1. Ti2Pd2GaSb (Ama2), at 2.5 GPa: HSE06 hybrid DFT volume 18.0 Å³/atom
2. BaAuCu2 (R-3m): DFT (PBEsol) volume 22.3 Å³/atom
3. Sn2Re2Se5Te3 (P3m1), at 2 GPa: r²SCAN+rVV10 volume 24.0 Å³/atom
4. LiNbO3-type LiTaO3, +1% uniaxial strain along [1-100]: HSE06 hybrid DFT volume 10.6 Å³/atom; vs lab value: unstrained LiTaO3 (R3c): volume 10.56 Å³/atom (diffraction)
5. CrRu2 (C2/m), -2.4% biaxial strain in the (001) plane: DFT (PBEsol) volume 12.3 Å³/atom
6. Pb2Zn2SeTe3 (P-4m2): r2SCAN meta-GGA volume 34.7 Å³/atom
7. TiPt2Al (P4/mmm), -3% biaxial strain in the (001) plane: EAM (force field) (remark: doubtful: it relaxed to a cell whose proportions differ from the given one's by over 8%) volume 15.4 Å³/atom
8. Pb3Sn2HgS6 (C2/m): HSE06 hybrid DFT volume 25.5 Å³/atom